Calculated properties

- Sr₃SSe₂ (P3̄m1), under uniaxial strain of +1% in the [11̄00] direction: HSE06 hybrid DFT volume 29.8 Å³/atom
- SiSn (R3̄m): SCAN volume 26.8 Å³/atom
- YAu5 (F-43m): AM05+U volume 18.8 Å³/atom
- LiTaIrAl (F4̄3m), biaxially strained by +3% in the (001) plane: r2SCAN meta-GGA volume 14.8 Å³/atom
- CsRbK₂BeAs₂ (R3m): HSE06 hybrid DFT volume 38.3 Å³/atom
- ZrV₂CuN (P4/mmm): HSE06 hybrid DFT volume 13.3 Å³/atom
- Be₃ZnS₂Se₂ (R3m): DFT (PBEsol) volume 16.8 Å³/atom
- CaZnGa₃ (I4̄m2): MS2 volume 18.7 Å³/atom
- SrNi₂Si₂N (I4/mmm): DFT (PBEsol) volume 14.3 Å³/atom
- LiHfNO (Pmmn): r2SCAN meta-GGA volume 10.7 Å³/atom
- Ca₂HgNBi (P4/mmm): TM volume 22.2 Å³/atom
- TaCu₃ (Pm3̄m): LAK volume 14.2 Å³/atom
- Sn₅Se₄Te (I4/mmm): HSE06 hybrid DFT volume 28.2 Å³/atom
- SrO (P42/mnm): WC volume 22.2 Å³/atom [experimental value: SrO (Fm-3m): volume = 17.01 Å³/atom (diffraction)]
- vacancy-ordered double perovskite Cs₂PdI₆: AM05 volume 39.3 Å³/atom
- Mn2Ge2STe3 (R3m): N12 (remark: not the ground state) volume 21.3 Å³/atom
- CsKSeS (P3m1): DFT (PBEsol) volume 36.5 Å³/atom
- LaGaOS₂ (Pca2₁): HSE06 hybrid DFT volume 20.2 Å³/atom
- TlGa2Al3As6 (P3m1): SOGGA volume 23.7 Å³/atom
- BaPt4Zn (F-43m): HSE12s+SOC volume 18.9 Å³/atom
- YScCu₂O₄ (P3̄m1): r2SCAN+D3(BJ) volume 13.9 Å³/atom
- Mg₆ZnO₇ (I4/mmm): DFT (PBEsol) volume 9.4 Å³/atom
- SnSi₄Ge₅ (R3m): PET-MAD-S 1.6 (machine-learned potential) volume 22.8 Å³/atom
- CsZnBiF₆ (P312): r2SCAN+D4 volume 20.7 Å³/atom
- Pd₂AuZn₃ (P4/mmm), under 10 GPa: OFR2 volume 13.5 Å³/atom
- YNbSe₄ (C2/c), biaxially strained by +1% in the (010) plane: PET-MAD-S 1.6 (machine-learned potential) volume 25.2 Å³/atom
- BaPtIn₅ (P4/mmm): WC volume 25.9 Å³/atom
- BaPt₂Cu₂ (I4/mmm): DFT (PBEsol) volume 19.2 Å³/atom
- Hf₃Si₂ (P4/mbm), biaxially strained by +1% in the (001) plane: PET-OMat-S (machine-learned potential) volume 18.3 Å³/atom
- Mo₂GaC (R3m): optB86b-vdW volume 13.1 Å³/atom
- Mg₂NH (R3̄m): TM volume 12.8 Å³/atom
- InAsO₄ (Cmcm): r2SCAN meta-GGA volume 13.1 Å³/atom